DFT results

Crystal & Symmetry & System & Functional & Remark & Result & measured \\
\hline
gamma-GeTe & - & - & optB88-vdW & - & total energy with respect to the NaCl-type structure -3.60 meV/atom & - \\
CoPtSi$_{4}$ & R-3m, no. 166 & constrained to the CoNiSi$_{4}$ lattice & PBEsol & - & near-Fermi-level density of states (DOS, window half-width ≈ 0.4 eV) 0.177 states/eV per atom & - \\
Ta2HfC3 & I4/mmm & - & LDA & doubtful: it includes the strain energy of another functional's geometry & E$_{f}$ -0.81 eV atom⁻¹ & - \\
Pb$_{2}$Ti$_{2}$P$_{3}$Cl$_{3}$ & P-6m2, no. 187 & pressure: 1.5 GPa & vdW-DF-C09 & - & near-Fermi-level density of states (DOS, window half-width ≈ 0.2 eV) 0.389 states/eV per atom & - \\
Mg3Zn5O8 & Pm & Pm order with 42% unlike pairs & LDA & - & E$_{f}$ -2.20 eV atom⁻¹ & - \\
rocksalt SrTe & Fm-3m, no. 225 & - & r2SCAN & - & calculated minimum vertical band gap 2.892 eV & smallest direct gap 3.6 eV (optical spectroscopy) \\
Al2LaNaGe2 & Pmm2 & - & r2SCAN & - & calculated VBM–CBM gap 0.00 eV & - \\
AlCu & P4/mmm, no. 123 & uniaxially strained by -2.25% along [110] & PBEsol & - & lowest optical phonon frequency at Γ (imaginary shown as negative) 216.9 cm^-1 & - \\
CuInO2 & P4mm & - & PBE+D3(BJ) & - & calculated density 7.191 g/cc; mean nearest-neighbour distance 2.074 angstrom; lattice parameter a 3.959 angstrom; lattice parameter c 3.099 angstrom; In-site bond length averaged over the 4 nearest neighbours 2.338 angstrom & - \\
NiAs-type ZrTe & P63/mmc & - & MACE-MPA-0 (machine-learned potential) & - & cell volume per atom 24.0 A^3/atom & volume 22.75 Å³/atom (diffraction) \\
TaMoN & P4/nmm, no. 129 & - & PBEsol & - & near-Fermi-level density of states (DOS, window half-width ≈ 0.2 eV) 0.251 states/eV per atom & - \\
HfZrN2 & P4/mmm & -1% uniaxial strain along [100] & r2SCAN & - & cell volume per atom 11.7 A^3/atom & - \\
VNbS4 & I-4m2 & - & PBE & doubtful: it includes the strain energy of another functional's geometry & E$_{f}$ -0.68 eV atom⁻¹ & - \\
Cs3LiGe4 & Pnma & - & PBEsol & - & cell volume per atom 34.0 A^3/atom & - \\
NbP & P-6m2 & -1.5% biaxial strain in the (10-10) plane & PET-OMAD-S (machine-learned potential) & - & cell volume per atom 15.3 A^3/atom & - \\
ordered Si$_{0.5}$Sn$_{0.25}$Ge$_{0.25}$ & P-4m2, no. 115 & - & r2SCAN & - & cell volume per atom 24.2 A^3/atom & - \\
ordered In$_{0.5}$GaAl$_{0.5}$S$_{3}$ & R3, no. 146 & - & PBE+D3(BJ) & - & electron effective mass m* 0.11 m₀ & - \\
MgNi$_{2}$P & Pnma, no. 62 & uniaxially strained by +0.5% along [001] & PBEsol & - & lattice parameter a 6.368 angstrom; unit-cell edge length b 6.274 angstrom; lattice parameter c 4.995 angstrom; calculated density 5.746 g/cc; mean nearest-neighbour distance 2.320 angstrom; shortest Ni–X distance (X in the first shell) 2.227 angstrom & MgNi2P (Pnma): a = 6.477, b = 6.364, c = 5.001 Å (Guinier X-ray powder diffraction, on the paper's own axes) \\
Sr$_{2}$BiTaO$_{6}$ & Pmm2, no. 25 & constrained to the Ba$_{2}$BiTaO$_{6}$ lattice & HSE06@PBE & - & calculated VBM–CBM gap 2.87 eV & - \\
ordered Ge$_{0.25}$Si$_{0.75}$O$_{2}$ & Cmmm, no. 65 & - & PBE0 & doubtful: it includes the strain energy of another functional's geometry & total-energy difference E − E(ordered Immm) -2.766 meV/atom & - \\
Ge2STe & Cm & - & PBEsol & - & electron effective mass m* 0.15 m₀ & - \\
rutile WO$_{2}$ & - & - & rev-vdW-DF2 & - & near-Fermi-level density of states (DOS, window half-width ≈ 0.2 eV) 0.310 states/eV per atom; arithmetic mean of the Voigt and Reuss shear moduli 150.9 GPa; E$_{Hill}$ 387.6 GPa; C11 433.9 GPa; C12 338.0 GPa; C13 161.3 GPa & - \\
GeSiCSn & P3m1, no. 156 & - & PBEsol & - & cell volume per atom 18.4 A^3/atom & - \\
Hg$_{3}$S$_{2}$Te & C2, no. 5 & ε$_{biax}$ = +2.4% in the (100) plane & HSE06 & - & calculated minimum vertical band gap 1.232 eV & - \\
ordered Sn$_{0.5}$Ge$_{0.25}$Si$_{0.25}$ & P3m1, no. 156 & - & PBE & - & lattice parameter a 4.290 angstrom; lattice parameter c 7.242 angstrom; calculated density 4.864 g/cc; mean nearest-neighbour distance 2.614 angstrom; shortest Ge–X distance (X in the first shell) 2.568 angstrom; longest Ge bond length in the first coordination shell 2.693 angstrom & - \\
rutile TiO$_{2}$ & - & ε$_{biax}$ = +0.75% in the (100) plane & HSE06 & - & calculated minimum vertical band gap 3.324 eV & unstrained TiO2 (rutile, P42/mnm): smallest direct gap 3.2 eV \\
ordered Si$_{0.5}$Ge$_{2.5}$N$_{4}$ & Cc, no. 9 & ε$_{biax}$ = -1.6% in the (001) plane & r2SCAN & doubtful & directional harmonic mean hole mass ⟨1/m$_{h}$*⟩⁻¹ 1.660 m₀ & - \\
La2O3 & P-3m1 & -1.2% biaxial strain in the (10-10) plane & LDA & - & lowest optical phonon frequency at Γ (imaginary shown as negative) 110.0 cm^-1 & - \\
Ba$_{2}$ScNbO$_{6}$ & Pmm2, no. 25 & ε$_{biax}$ = +2.4% in the (010) plane & r2SCAN & - & strain energy 12.17 meV/atom; mean biaxial stress (tension positive) 5.693 GPa & - \\
Pd3Au5 & I4/mmm & - & EAM (force field) & without LO-TO splitting & highest phonon wavenumber at q = 0 (without LO–TO splitting) 165 cm^-1 & - \\
WS$_{2}$ & P6$_{3}$/mmc, no. 194 & - & LDA & - & calculated minimum vertical band gap 1.809 eV & smallest direct gap 1.97 eV (spectroscopic ellipsometry) \\
trigonal Se & P3221 & +1% biaxial strain in the (0001) plane & PBE+D3(BJ) & without LO-TO splitting & highest phonon wavenumber at q = 0 (without LO–TO splitting) 205 cm^-1 & unstrained Se (trigonal, P3121): highest zone-centre phonon 29.5 meV (A1 mode, Raman) \\